According to DFT-r2SCAN, the (110) surface of C15 CaPt2 (Fd-3m) has a surface energy γ of 1.46 J/m². At the r2SCAN+rVV10 level, AlPO$_4$ (No. 82) shows a ΔH$_f$ of -2.87 eV per atom. When AlPO4 (P3221) is measured, the formation enthalpy is -1734 kJ/mol (298.15 K, HF solution calorimetry of Juza et al.). At the DFT-HSE06 level, hexaiodobenzene (C$_6$I$_6$) shows a calculated energy band gap of 2.00 eV. According to DFT-r2SCAN, the (102) surface of MgHf2N3 (Pnma) has a work function of 2.15 eV. At the r2SCAN+rVV10 level, intermetallic YCuIn$_2$ (No. 139) shows a ΔH$_f$ of -0.46 eV per atom. At the DFT-r2SCAN level, CuScS2 (P3m1) shows an optical dielectric constant calculated with r2SCAN of 9.35. At the DFT-r2SCAN level, the zirconium tin oxide ZrSnO$_4$ (No. 65) shows a volume per atom of 12.5 Å3/atom. At the DFT-r2SCAN level, orthorhombic CoYO$_3$ shows a density of 6.37 g/cm^3.